Calculated properties

Fe₃Ge (P6₃/mmc), (0001) facet, t_film = 8.1 Å by DFT (LDA) => calculated band-gap energy 0.00 eV
CdZnSe2 (P3m1), (11-20) surface, 4.1 Å film by DFT (r2SCAN) => calculated band-gap energy 2.82 eV; vs expt.: bulk CdZnSe2 (alloy, F-43m): band gap = 2.1 eV (experimental value quoted from Adachi's 2009 compilation)
Mg₄S₂SeTe (P3m1), (11-20) facet, t_film = 6.3 Å by hybrid DFT (HSE06) => calculated band-gap energy 3.45 eV
InGa₂P₃ (Cmc2₁), (110) facet, t_film = 11.6 Å by HSE06@PBE => calculated band-gap energy 2.24 eV
yttrium niobate (P2₁), (100) facet, t_film = 5.2 Å by DFT (PBE) => calculated band-gap energy 2.85 eV; vs expt.: bulk YNbO4 (monoclinic fergusonite, C2/c): band gap = 4.55 eV (powder, UV-vis diffuse reflectance)
α-GeSe (Pnma), sheet, 2 layers by DFT (LDA) => calculated band-gap energy 0.98 eV; vs expt.: GeSe (Pnma): band gap = 1.26 eV (nanostructure, 4 layers, diffuse reflectance)
In₂AlP₃ (Cc), (010) facet, t_film = 7.0 Å by HSE06@PBE => calculated band-gap energy 2.25 eV
alpha-Al2O3 (R-3c) by HSE06@PBE => calculated band-gap energy 7.69 eV; vs expt.: band gap = 8.8 eV
hexagonal tungsten disilicide (P6₂22), (0001) facet, t_film = 11.0 Å by hybrid DFT (HSE06) => calculated band-gap energy 0.00 eV; vs expt.: WSi2 (hexagonal, P6222): band gap = 0.4 eV (film, resistivity vs temperature)
RuNbO₄ (F222) by DFT (PBEsol) => calculated band-gap energy 0.00 eV
ordered Ga₀.₅Al₀.₅N (P3m1) by PBE+D3(BJ) => calculated band-gap energy 2.98 eV
ordered TiGa₀.₅Al₀.₅ (P4/mmm), (110) facet, t_film = 8.0 Å by DFT (PBE) => calculated band-gap energy 0.00 eV